When tetragonal calcium iridium oxide Ca₂IrO₄ (I4/mmm, no. 139) (on the lattice of Sr2IrO4) is calculated with LAK, the N(E) within ~0.2 eV of E_F is 0.549 states/eV per atom.

We ran MACE-MPA-0 (machine-learned potential) on cubic titanium iron cobalt germanide TiFeCoGe (F4̄3m, no. 216) (on the lattice of CrFeCoGe) and found that its polycrystalline longitudinal sound velocity is 6.986 km/s, its polycrystalline shear wave velocity is 3.493 km/s and its θ_D from the mean sound velocity is 513.2 K.

We ran SevenNet-l3i5 (machine-learned potential) on CaMnIrGe2 (I-4m2) and found that its B_0 is 81 GPa.

We ran rVV10 on monoclinic KrF₃ (P2₁/c, no. 14) and found that its modulus of rigidity (Hill average) is 6.61 GPa, its Hill Young's modulus E_H is 17.41 GPa and its VRH Poisson's ratio is 0.318.

When Sr4Ni3As (Pmm2) is calculated with HISS+SOC, the computed band gap E_g is 0.00 eV.

When cubic Ta-Pt compound TaPt₃ (Pm3̄m, no. 221) (-2% biaxial strain in the (110) plane) is calculated with DFT-PBEsol, the mean atomic volume is 15.3 Å^3/atom. Measurements on unstrained TaPt3 (Pmmn) find a volume of 15.39 Å³/atom (diffraction).

When a two-dimensional crystal of cadmium bromide (CdBr₂) (+2% uniaxial strain in its plane, at right angles to a shortest lattice vector, other dimensions held) is calculated with DFT-r2SCAN, the mean NN distance is 2.796 angstrom, the z_max − z_min of the atomic positions is 3.098 angstrom, the minimum distance from Cd to its nearest neighbors is 2.796 angstrom and the distance from Cd to its farthest first-shell neighbor is 2.825 angstrom.

We ran DFT-PBEsol on rhombohedral Sc-Fe-Ru-Ni compound Sc₃Fe₂Ru₆Ni (R3̄m, no. 166) and found that its spin polarization P close to the Fermi level is -19.48 % and its maximum spin magnetic moment on a single atom is 1.940 μB.

We ran M06-SX on rhombohedral Gd-Rh-Al compound Gd₂Rh₃Al (R3̄m, no. 166) and found that its net magnetization is 2.38 μ_B/atom.

We ran DFT-PBEsol on orthorhombic nickel aluminum germanide Ni₆Al₅Ge (Cmmm, no. 65) and found that its θ_D from the mean sound velocity is 477.0 K.

We ran MS0 on tetragonal calcium tantalum nitride CaTaN₂ (I4₁/amd, no. 141) and found that its N(E) within ~0.2 eV of E_F is 0.313 states/eV per atom.

When tetragonal Fe-Co-Ni compound Fe₂Co₅Ni (I4/mmm, no. 139) is calculated with DFT (LDA), the B_0 is 224 GPa.

We ran DFT-PBEsol on triclinic C₆H₂₈N₆S₆Si₂ (P1̄, no. 2) and found that its mean atomic volume is 10.2 Å^3/atom.

When cubic magnesium vanadium nitride MgV₃N (Pm3̄m, no. 221) is calculated with DFT-HSE06 (remark: doubtful: it includes the strain energy of another functional's geometry), the formation energy is -0.46 eV atom⁻¹.

We ran DFT-PBEsol on rhombohedral cesium platinum fluoride CsPtF₆ (R3̄m, no. 166) (-2% uniaxial strain along [1-100]) and found that its mean atomic volume is 18.0 Å^3/atom.

When tetragonal zirconium platinum antimonide Zr₃Pt₄Sb₄ (I4̄2m, no. 121) is calculated with r²SCAN+D3(BJ), the min. optical phonon freq. at Γ (imag. as negative) is 92.35 1/cm, the average electronic part of the relative permittivity is 15.59 and the directionally averaged long-wavelength refractive index is 3.948.

When rhombohedral chromium manganese selenide Cr₃MnSe₈ (R3̄m, no. 166) (-3% biaxial strain in the (0001) plane) is calculated with r²SCAN+rVV10, the mean atomic volume is 20.4 Å^3/atom.

We ran DFT (LDA) on α-nitrogen (Pa3̄, no. 205) (-3.6% uniaxial strain along [110]) and found that its computed band gap E_g is 6.97 eV. In experiments on N2 (Pa-3), the optical gap is 8.5 eV (film, 6 K, VUV absorption).

We ran r²SCANh on monoclinic barium copper silver oxide Ba₂CuAg₃O₄ (C2/m, no. 12) and found that its computed min. direct gap is 2.783 eV.

We ran DFT (LDA) on orthorhombic Ca-In-Sn compound CaInSn₄ (Immm, no. 71) (on the lattice of SrInSn4) and found that its N(E) within ~0.2 eV of E_F is 0.455 states/eV per atom.

We ran PET-OMat-S (machine-learned potential) on orthorhombic BaInCuTe₂Se (Cmc2₁, no. 36) and found that its min. optical phonon freq. at Γ (imag. as negative) is 26.80 1/cm.

When tetragonal CdPbSeTe (P4/nmm, no. 129) (at 3 GPa) is calculated with DFT-r2SCAN, the median optical transition energy E_med is 2.586 eV.

We ran DFT-PBEsol on trigonal Sn₆GeSi₅ (P3m1, no. 156) (+1.5% biaxial strain in the (11-20) plane, other dimensions held) and found that its strain-induced change in total energy is 4.241 meV per atom and its mean biaxial stress (tension positive) is 1.903 GPa.

We ran DFT-HSE06 on SrSn2 (C2/m) and found that its N(E) within ~0.4 eV of E_F is 0.098 states/eV per atom.

When monoclinic vanadium tin oxide V₂SnO₆ (C2/c, no. 15) is calculated with DFT-PBEsol, the harmonic average of the effective mass of holes over crystal directions is 0.320 m0.

When TlNO2 (P3121) (+2.4% biaxial strain in the (0001) plane) is calculated with GLLB-SC, the computed min. direct gap is 3.643 eV.

When cubic Mg-Ni-Ga compound MgNi₂Ga (Fm3̄m, no. 225) is calculated with PET-OMat-S (machine-learned potential), the B_0 is 123 GPa.

We ran DFT-r2SCAN on orthorhombic ThTeF₂ (Pmmn, no. 59) (remark: doubtful) and found that its average electron effective mass is 3.42 m0.

We ran DFT-PBEsol on tetragonal nickel phosphide Ni₃P₂ (P4̄m2, no. 115) (+1% uniaxial strain along [100]) and found that its mean atomic volume is 11.9 Å^3/atom.

We ran DFT-PBEsol on tetragonal titanium molybdenum germanide TiMo₅Ge₂ (P4̄m2, no. 115) and found that its mean atomic volume is 14.8 Å^3/atom.

When PbFe2F6 (P-31m) is calculated with DFT-PBEsol, the formation energy is -2.00 eV atom⁻¹.

We ran optB88-vdW on tetragonal Cu₃AsTe₄ (I4̄2m, no. 121) and found that its formation energy is 0.09 eV atom⁻¹.